DFT results

KLaIn2I5Cl [P1, No. 1] by GGA-PBEsol (remark: without LO-TO splitting) → highest phonon wavenumber at q = 0 (without LO–TO splitting) 216 cm-1
Ca3WO6 [P2_1/c, No. 14], (100) plane strained biaxially by -1.2% by GGA-PBEsol (remark: without LO-TO splitting) → highest phonon wavenumber at q = 0 (without LO–TO splitting) 807 cm-1 [lab value: unstrained Ca3WO6 (P21/c): highest zone-centre phonon 811 cm⁻¹ (powder, Raman)]
Cs3SeO4H [P-43m], on the lattice of Cs3SO4H by GGA-PBEsol (remark: without LO-TO splitting) → highest phonon wavenumber at q = 0 (without LO–TO splitting) 828 cm-1
MgRh5 [R32, No. 155], (0001)-plane biaxial strain: +2.4%, cell clamped out of plane by GGA-PBEsol (remark: without LO-TO splitting) → highest phonon wavenumber at q = 0 (without LO–TO splitting) 319 cm-1
Li2MgZnAs2 [P-4m2, No. 115] by DFT-LDA (remark: without LO-TO splitting) → highest phonon wavenumber at q = 0 (without LO–TO splitting) 419 cm-1
Pb2Zn3S2Se3 [R3m, No. 160], keeping the Hg2Zn3S2Se3 lattice by r²SCAN (remark: without LO-TO splitting) → highest phonon wavenumber at q = 0 (without LO–TO splitting) 343 cm-1
ordered Ga0.25Al0.75N [P3m1, No. 156], +2.4% uniaxial deformation along [0001] by r²SCAN (remark: without LO-TO splitting) → highest phonon wavenumber at q = 0 (without LO–TO splitting) 814 cm-1
TaPd2 [Cmcm], +1.6% biaxial strain in the (001) plane by r²SCAN (remark: without LO-TO splitting) → highest phonon wavenumber at q = 0 (without LO–TO splitting) 208 cm-1
CuTlTe2 [I-42d, No. 122] by r²SCAN (remark: without LO-TO splitting) → highest phonon wavenumber at q = 0 (without LO–TO splitting) 168 cm-1
Ca2ZnO3 [Immm] by r²SCAN (remark: without LO-TO splitting) → highest phonon wavenumber at q = 0 (without LO–TO splitting) 698 cm-1
CaMgSi [P4/nmm, No. 129] by GGA-PBEsol (remark: without LO-TO splitting) → highest phonon wavenumber at q = 0 (without LO–TO splitting) 314 cm-1
Ca3SiO [Imma, No. 74], (001) plane strained biaxially by -1% by PET-MAD-S 1.6 (machine-learned potential) (remark: without LO-TO splitting) → highest phonon wavenumber at q = 0 (without LO–TO splitting) 411 cm-1
NaBeAs [P-6m2, No. 187] by MACE-MPA-0 (machine-learned potential) (remark: without LO-TO splitting) → highest phonon wavenumber at q = 0 (without LO–TO splitting) 515 cm-1
LuFe2Si2 [I4/mmm, No. 139] by SevenNet-l3i5 (machine-learned potential) (remark: without LO-TO splitting) → highest phonon wavenumber at q = 0 (without LO–TO splitting) 407 cm-1
ordered Sn1.5Ge1.5Pb2 [R3m, No. 160] by PET-OMat-S (machine-learned potential) (remark: without LO-TO splitting) → highest phonon wavenumber at q = 0 (without LO–TO splitting) 193 cm-1
Ti3TaIn2 [P4/mmm, No. 123] by r²SCAN (remark: without LO-TO splitting) → highest phonon wavenumber at q = 0 (without LO–TO splitting) 250 cm-1